r²SCAN predicts that AgW3 (Pm-3m) has an electron-phonon coupling parameter of 0.457 and an electronic mean free path at room temperature of 7.297 nm.

r²SCAN gives V (Im-3m) (remark: doubtful) an electron-phonon coupling parameter of 2.124 and an electronic mean free path at room temperature of 1.258 nm. Measurements on V (Im-3m) find an electron–phonon coupling constant of 0.6 (empirical, from tunnelling, Tc and specific heat).

r²SCAN predicts that rock-salt LaS (at 2 gigapascals) has an electron-phonon coupling parameter of 0.400 and an electronic mean free path at room temperature of 7.096 nm.

r²SCAN gives beta-AlLi an electron-phonon coupling parameter of 0.221 and an electronic mean free path at room temperature of 15.55 nm.

r²SCAN gives rock-salt TiC (Fm-3m) an electron-phonon coupling parameter of 0.204 and an electronic mean free path at room temperature of 23.24 nm.

r²SCAN gives LaB6 (Pm-3m) (at 10 gigapascals) an electron-phonon coupling parameter of 0.201 and an electronic mean free path at room temperature of 30.00 nm. In the lab, LaB6 (Pm-3m) at ambient pressure shows an electron–phonon coupling constant of 0.33 (by McMillan's formula, from superconducting transition temperature).

GGA-PBEsol gives B1 ScP (at 16 gigapascals) an electron-phonon coupling parameter of 0.114 and an electronic mean free path at room temperature of 36.60 nm.

r²SCAN predicts that Mo (Im-3m) has an electron-phonon coupling parameter of 0.421 and an electronic mean free path at room temperature of 13.25 nm. Experimentally, it has an electron–phonon coupling constant of 0.41 (bcc, by McMillan's formula, Coulomb pseudopotential taken as 0.13).

r²SCAN predicts that ScAl3 (Pm-3m) (on the lattice of ScPt3) has an electron-phonon coupling parameter of 0.168 and an electronic mean free path at room temperature of 29.14 nm.

r²SCAN predicts that InLi (Pm-3m) (in the unit cell of LiAg) has an electron-phonon coupling parameter of 0.320 and an electronic mean free path at room temperature of 20.27 nm.

r²SCAN gives rock-salt HfN an electron-phonon coupling parameter of 0.965 and an electronic mean free path at room temperature of 4.343 nm.

GGA-PBEsol gives SrSi (Cmcm) (in the unit cell of BaSi) an electron-phonon coupling parameter of 0.283 and an electronic mean free path at room temperature of 7.777 nm.

r²SCAN predicts that HfRu (Pm-3m) (on the lattice of TiRu) has an electron-phonon coupling parameter of 0.126 and an electronic mean free path at room temperature of 51.56 nm.

r²SCAN gives ZnAu (Pm-3m) (in the unit cell of CuZn) an electron-phonon coupling parameter of 0.254 and an electronic mean free path at room temperature of 27.76 nm.

r²SCAN gives rock-salt ZrN (Fm-3m) (at 10 GPa) an electron-phonon coupling parameter of 0.782 and an electronic mean free path at room temperature of 5.484 nm. Experiment gives ZrN (Fm-3m) at ambient pressure an electron–phonon coupling constant of 0.67.

GGA-PBEsol gives W3Ti (Cmmm) an electron-phonon coupling parameter of 0.404 and an electronic mean free path at room temperature of 10.27 nm.

r²SCAN predicts that AlTi3B (Pm-3m) has an electron-phonon coupling parameter of 0.362 and an electronic mean free path at room temperature of 3.602 nm.

r²SCAN gives Cu (Fm-3m) an electron-phonon coupling parameter of 0.125 and an electronic mean free path at room temperature of 39.89 nm. In experiments on Cu (Fm-3m), the electron–phonon coupling constant is 0.13 (average over Fermi surface).

r²SCAN predicts that AlB2-type VB2 (P6/mmm) (+2.25% [0001]/[11-20] shear strain) has an electron-phonon coupling parameter of 0.321 and an electronic mean free path at room temperature of 9.352 nm.

r²SCAN gives B2 RuAl (Pm-3m) an electron-phonon coupling parameter of 0.389 and an electronic mean free path at room temperature of 8.747 nm.

GGA-PBEsol gives rock-salt TaC (Fm-3m) (at 5 GPa) an electron-phonon coupling parameter of 0.727 and an electronic mean free path at room temperature of 5.093 nm. In experiments on TaC (rock salt, Fm-3m) at ambient pressure, the electron–phonon coupling constant is 0.65 (powder, by McMillan's formula, specific heat and Tc with McMillan formula).

GGA-PBEsol predicts that rock-salt SnAs (remark: doubtful) has an electron-phonon coupling parameter of 0.463. In the lab, it shows an electron–phonon coupling constant of 0.62 (by McMillan's formula, from transport and heat capacity measurements).

GGA-PBEsol gives Ta2Si (I4/mcm) (biaxially strained by +2% in the (110) plane) an electron-phonon coupling parameter of 0.413 and an electronic mean free path at room temperature of 4.540 nm.

GGA-PBEsol gives SrCd (Pm-3m) an electron-phonon coupling parameter of 0.346 and an electronic mean free path at room temperature of 7.901 nm.

GGA-PBEsol gives rock-salt ScAs (at 8 gigapascals) an electron-phonon coupling parameter of 0.114 and an electronic mean free path at room temperature of 31.32 nm.

GGA-PBEsol predicts that CrB-type NiB (biaxially strained by -2.4% in the (100) plane) has an electron-phonon coupling parameter of 0.191 and an electronic mean free path at room temperature of 13.57 nm.

GGA-PBEsol predicts that Pt (Fm-3m) (+4.5% uniaxial strain along [110], other dimensions held) has an electron-phonon coupling parameter of 0.659 and an electronic mean free path at room temperature of 4.899 nm. When unstrained Pt (Fm-3m) is measured, the electron–phonon coupling constant is 0.6 (empirical, from tunnelling, Tc and specific heat).

r²SCAN predicts that B2 MgSc has an electron-phonon coupling parameter of 0.315 and an electronic mean free path at room temperature of 5.400 nm.

r²SCAN gives B2 ScAg (Pm-3m) an electron-phonon coupling parameter of 0.378 and an electronic mean free path at room temperature of 5.467 nm.

r²SCAN predicts that rock-salt HfC (at 16 gigapascals) has an electron-phonon coupling parameter of 0.162 and an electronic mean free path at room temperature of 31.36 nm.

GGA-PBEsol predicts that ScZr3 (Pm-3m) has an electron-phonon coupling parameter of 1.194 and an electronic mean free path at room temperature of 2.022 nm.

r²SCAN predicts that CrB-type NbB (Cmcm) has an electron-phonon coupling parameter of 0.253 and an electronic mean free path at room temperature of 16.18 nm.